First-principles data

| Crystal | Symmetry | Theory | Remark | Result | experiment |
|---|---|---|---|---|---|
| LiAlSiS4 | I-4 | DFT-HSE06 | - | volume per atom 20.8 A^3/atom | - |
| LuSnTaO6 | P21/c | DFT-r2SCAN | - | magnetic moment per atom 0.00 μ_B/atom | - |
| SrI2 | Fd-3m | r2SCAN+rVV10 | - | E_form -1.92 eV/atom | SrI2 (Pbca): formation enthalpy -558.1 kJ/mol (298 K) |
| Sc2TcO5 | P1 | DFT-r2SCAN | - | E_form -2.98 eV/atom | - |
| Tl2Cd3Te4 | P42/nnm | r2SCAN+rVV10 | - | volume per atom 33.0 A^3/atom | - |
| ZrO2 | P-43m | DFT-HSE06 | - | E_form -3.56 eV/atom | ZrO2 (P21/c): formation enthalpy -1101 kJ/mol, or -3.802 eV per atom (at 298.15 K) |
| Sc2InGa | Cmcm | DFT-r2SCAN | the magnetic order is undecided | magnetic moment per atom 0.15 μ_B/atom | - |
| K3InAs2 | Ibam | DFT-r2SCAN | - | theoretical direct gap E_g^dir 0.96 eV | - |